Computed values

With r2SCAN, we obtain for HgMgTe2 (R3m) a formation energy of -0.6 eV/atom. Calculations on C (Fd-3m) with rSCAN yield an atomic volume of 6 A^3/atom. Experiment gives C (Fd-3m) a volume of 5.67 Å³/atom (313 K, diffraction). Calculations on neutral Oᵢ in HfSeTe (P3m1) (supercell size: 27 atoms) with PBE yield a density of states within about 0.4 eV of the Fermi energy of 0.174 states/eV per atom. With PBEsol, we obtain for YScTa₂O₈ (P2) a formation energy of -3.3 eV/atom. With PBEsol, we obtain for a (1 1 0) slab of Na₃Li₃Cl₄I₂ (P2/m) (6.9 Å thick film) an ionization energy of 6.1 eV. Calculations on Nb substituting for Hf (6-fold site) in Sr2Hf7O16 (R-3) (1 in 7) with HSE06@PBE yield a calculated largest eigenvalue gap in the neighborhood of the Fermi level of 4.248 eV, a calculated E_LUMO − E_HOMO of 1.601 eV, a cell spin magnetic moment of 1 μB and a largest local magnetic moment (spin contribution) of 0.650 μB. Calculations on N substituting for O (site 1 of 2) in SiCO4 (C2221) (12.5% N) with PBE+D3(BJ) yield a cell spin magnetic moment of 1 μB and a largest local magnetic moment (spin contribution) of 0.295 μB. Calculations on neutral Se_{Sn} in HfSnS₂Se₂ (Pm) (24-atom supercell, referenced to the pure elements) with r2SCAN+rVV10 (remark: doubtful: it includes the strain energy of another functional's geometry) yield a defect formation energy of 1.7 eV. Calculations on Cd₃Pr (Fm-3m) with MACE-MPA-0 (machine-learned potential) (remark: not the ground state) yield a formation energy of -0.3 eV/atom. In the lab, Cd3Pr (Fm-3m) shows a formation enthalpy of -155.2 kJ/mol (298 K, solution calorimetry in liquid Sn). With PBEsol, we obtain for a freestanding sheet of ordered Sn₀.₅Ge₀.₅S (Pmc2₁) (1 layer thick) (remark: doubtful) an ionization energy of 5.1 eV. With PBE, we obtain for a (10-10) slab of WZ indium phosphide (7.3 Å thick film) a surface energy of 0.5 J m-2. Experiment gives InP (F-43m) a surface energy of 0.86 J/m² ((110) face, fracture surface energy). With PBEsol, we obtain for CoPd (R-3m) a total magnetic moment per atom of 1.1 μ_B/atom. Measurements on CoPd (phase not stated) find a saturation moment per atom of 1.16 μB.